Calculated properties

Calculations on Hg2ZnS3 in Cmc21 with HSE06 yield a calculated band gap of 1.29 eV.
Calculations on Sm3Lu in P63/mmc with r²SCAN (remark: 4f levels left out) yield a calculated band gap of 0.00 eV.
Calculations on thortveitite-type Sc$_{2}$Ge$_{2}$O$_{7}$ with DD-RSH-CAM with spin-orbit coupling yield a calculated band gap of 7.98 eV.
With r²SCAN+rVV10, we obtain for orthorhombic lithium lead chloride (LiPbCl$_{3}$) in #63 a calculated band gap of 4.18 eV.
Calculations on monoclinic LiAl$_{2}$Te$_{3}$I in #8 with DD-r²SCANH with spin-orbit coupling yield a calculated band gap of 3.10 eV.
With HSE06+D3, we obtain for Cu2CdSnTe3S in Cm a calculated band gap of 0.89 eV.
With HSE06, we obtain for cubic ordered KCd$_{0.5}$Zn$_{0.5}$F$_{3}$ in #225 a calculated band gap of 5.60 eV.
Calculations on KAg2Cl3 in P-3m1 with HSE06 yield a calculated band gap of 3.31 eV.
With HSE06, we obtain for monoclinic Cu$_{3}$SiO$_{4}$ in #5 a calculated band gap of 1.36 eV.
Calculations on Li5Fe5Ti2O12 in P1 with HSE06 yield a calculated band gap of 1.74 eV.
Calculations on monoclinic magnesium beryllium telluride (MgBe$_{2}$Te$_{3}$) in #9 with G0W0 with spin-orbit coupling yield a calculated band gap of 3.09 eV.
With HSE06, we obtain for Ca5(BO3)3F in Cm a calculated band gap of 6.04 eV.
With r²SCAN, we obtain for tetragonal Ba$_{3}$PbCl$_{4}$F$_{4}$ in #99 a calculated band gap of 4.91 eV.
Measurements on Sr2ZnTeO6 (C2/m) find a band gap of 4.14 eV (powder, 298 K, diffuse reflectance). Calculations on double perovskite Sr$_{2}$ZnTeO$_{6}$ in #87 with HSE06 yield a calculated band gap of 3.51 eV.
In the lab, Hg0.2Cd0.8Te (alloy, F-43m) shows a band gap of 1.05 eV (300 K, optical transmission). With G0W0 with spin-orbit coupling, we obtain for rhombohedral ordered Hg$_{0.2}$Cd$_{0.8}$Te in #160 a calculated band gap of 0.86 eV.
Calculations on triclinic calcium gallium nitride (Ca$_{3}$Ga$_{3}$N$_{5}$) in #2 with HSE06 yield a calculated band gap of 2.92 eV.
Calculations on hexagonal La$_{3}$Ni$_{2}$In$_{3}$ intermetallic in #189 with r²SCAN yield a calculated band gap of 0.00 eV.
With G0W0 with spin-orbit coupling, we obtain for monoclinic Sb$_{3}$AsTe$_{6}$ in #11 a calculated band gap of 0.28 eV.
Calculations on tetragonal scandium molybdenum oxide (Sc$_{2}$MoO$_{6}$) in #136 with HSE06 yield a calculated band gap of 3.08 eV.
With PBEsol, we obtain for TaO in Pm-3m a calculated band gap of 0.00 eV.
With r²SCAN+rVV10, we obtain for Dy5Pb3N in P63/mcm (remark: 4f levels left out) a calculated band gap of 0.00 eV.
With HSE06, we obtain for tetragonal CaAg$_{2}$GeSe$_{4}$ in #111 a calculated band gap of 1.20 eV.
Calculations on monoclinic sodium silver cadmium selenide (NaAgCdSe$_{2}$) in #10 with r²SCAN yield a calculated band gap of 0.84 eV.
Calculations on hexagonal potassium zinc antimonide (KZnSb) in #194 with HSE06 yield a calculated band gap of 1.33 eV.